Computed values

SiCl3 (space group C2/m); rev-vdW-DF2; volume: 28.4 Å³/atom
Ruddlesden-Popper Sr2HfO4 (space group I4/mmm); DFT (r2SCAN); volume: 15.2 Å³/atom
Ta4VN5 (space group P-6m2), under biaxial strain of -1.6% in the (0001) plane; DFT (r2SCAN); volume: 10.1 Å³/atom
HgGeSe2 (space group Pmn21), under biaxial strain of +1.2% in the (001) plane; PET-MAD-S 1.6+D3(BJ) (machine-learned potential) (remark: doubtful: it relaxed to a cell whose proportions differ from the given one's by over 8%); volume: 25.2 Å³/atom
fluorite MgF2 (space group Fm-3m); DFT (PBE); volume: 10.4 Å³/atom; vs measured: MgF2 (P42/mnm): volume = 10.87 Å³/atom (diffraction)
Bi2AsPO8 (space group C2); DFT (PBE); volume: 14.9 Å³/atom
CrMn3O8 (space group C2/m), under uniaxial strain of -0.8% in the [001] direction; MACE-MPA-0 (machine-learned potential); volume: 9.8 Å³/atom
ZrSnCl8 (space group P2); PET-OMAD-S+D3(BJ) (machine-learned potential); volume: 25.5 Å³/atom
Sr2RuSnO6 (space group I4/m), under uniaxial strain of +0.75% in the [110] direction; MACE-MPA-0 (machine-learned potential) (remark: not the ground state); volume: 13.3 Å³/atom
HfZr3O8 (space group R-3m); MACE-MPA-0 (machine-learned potential); volume: 11.3 Å³/atom
Sr2ZrHfO6 (space group Pmm2); DFT (PBE); volume: 14.5 Å³/atom
CoAl2O4 (space group Fd-3m), -3.6% uniaxial strain along [110]; PET-OMat-S (machine-learned potential); volume: 9.6 Å³/atom
Tl3ClBr2 (space group P-6m2), +2.4% biaxial strain in the (0001) plane; DFT (PBE); volume: 38.3 Å³/atom
SnGe4SiN8 (space group Pm), under uniaxial strain of -1.6% in the [100] direction; DFT (PBEsol); volume: 12.6 Å³/atom
CuScGaC2 (space group P-4m2); DFT (PBEsol); volume: 13.0 Å³/atom
SnSiO4 (space group C2), under 4 GPa pressure; PET-OMat-S (machine-learned potential); volume: 15.8 Å³/atom
Ge3Si5 (space group C2/c); GFN1-xTB (tight binding); volume: 22.9 Å³/atom
delta-WN, under uniaxial strain of +0.5% in the [1-100] direction; DFT (r2SCAN); volume: 10.3 Å³/atom; vs measured: unstrained WN (P-6m2): volume = 10.23 Å³/atom (diffraction)
Li4AgInSn2 (space group R-3m), under uniaxial strain of -1.5% in the [11-20] direction; DFT (PBE); volume: 18.6 Å³/atom
CoNiAu2Sn4 (space group P2/m), under biaxial strain of +1% in the (100) plane; PET-OMat-S (machine-learned potential); volume: 20.2 Å³/atom
Li6MnO5 (space group I4mm); PBE+U; volume: 8.7 Å³/atom
LiGaAsCl (space group I212121), under biaxial strain of -1% in the (010) plane; PET-MAD-S 1.6+D3(BJ) (machine-learned potential); volume: 21.9 Å³/atom
SnGe6C (space group P3m1); DFT (LDA); volume: 21.0 Å³/atom
PbAl2ZrO6 (space group R32); DFT (PBE); volume: 10.8 Å³/atom
Ir3Pt (space group Pm-3m); DFT (PBE); volume: 14.8 Å³/atom
AsI3 (space group R-3), under 1 GPa pressure; DFT (LDA); volume: 33.4 Å³/atom; vs measured: AsI3 (R-3) at ambient pressure: volume = 40.19 Å³/atom (diffraction)
Hf2NbTaSi4 (space group Pmmm), at 12 GPa; PET-MAD-S 1.6 (machine-learned potential); volume: 15.3 Å³/atom
MoWO5 (space group Fmm2); PET-OMAD-S (machine-learned potential) (remark: doubtful: it relaxed to a cell whose proportions differ from the given one's by over 8%); volume: 16.4 Å³/atom
InGaAlP3 (space group Imm2), under biaxial strain of +3% in the (001) plane; MACE-MPA-0 (machine-learned potential); volume: 23.2 Å³/atom
Mo2SSe3 (space group P3m1); rev-vdW-DF2; volume: 19.6 Å³/atom
Ba2PbNb3O9 (space group P4/mmm), under 5 GPa pressure; PET-MAD-S 1.6 (machine-learned potential); volume: 13.3 Å³/atom
GaAlSb2 (space group P3m1); DFT (PBE); volume: 30.1 Å³/atom